Simulation summary

When Y$_{2}$TeSe in No. 160 (ε_[11$\bar{2}$0] = -0.75%, uniaxial) is calculated with BEEF-vdW (remark: doubtful), the average Fermi velocity is 2.836 10⁵ m/s.
When ilmenite nickel(II) titanate in No. 148 (ε_[0001] = -0.5%, uniaxial) is calculated with rigid-ion Morse (force field) (remark: not the ground state), the volume is 10.4 Å³/atom. In the lab, unstrained NiTiO3 (R-3) shows a volume of 10.11 Å³/atom (diffraction).
We ran HSE06 on alpha-Ti in P63/mmc (+1% uniaxial strain along [11-20], other dimensions held) and found that its density of states within about 0.2 eV of the Fermi energy is 0.571 states/eV per atom, its average Fermi velocity is 4.186 10⁵ m/s, its strain energy per atom is 1.125 meV/atom and its σ$_{uniaxial}$ (tensile > 0) is 1.951 GPa.
When Pt5Au in P4/mmm is calculated with LDA, the density of states within about 0.2 eV of the Fermi energy is 1.466 states/eV per atom.
We ran AM05 on Al$_{2}$BiAsTe$_{4}$ in No. 10 and found that its ΔH$_{f}$ is -0.04 eV per atom.
When CaHfTiPt2 in I-4m2 is calculated with PET-OMAD-S (machine-learned potential), the C44 is 23.80 GPa, the Poisson's ratio ν$_{H}$ in the Hill approximation is 0.389, the v$_{L}$ (polycrystal) is 3.851 km s⁻¹, the polycrystalline shear wave velocity is 1.640 km s⁻¹ and the Debye temperature Θ$_{D}$ from the average sound velocity is 200.0 K.
When TiMoS$_{2}$Te$_{2}$ in No. 187 is calculated with HSE06, the density of states within about 0.2 eV of the Fermi energy is 0.423 states/eV per atom and the largest local spin magnetic moment μ$_{spin}$ is 0.056 μB.
We ran r²SCAN+rVV10 on ZrW2Si6 in C222 (remark: doubtful: the average over energy may be far from the value at the Fermi level itself, and can even change the other way) and found that its density of states within about 0.2 eV of the Fermi energy is 0.233 states/eV per atom.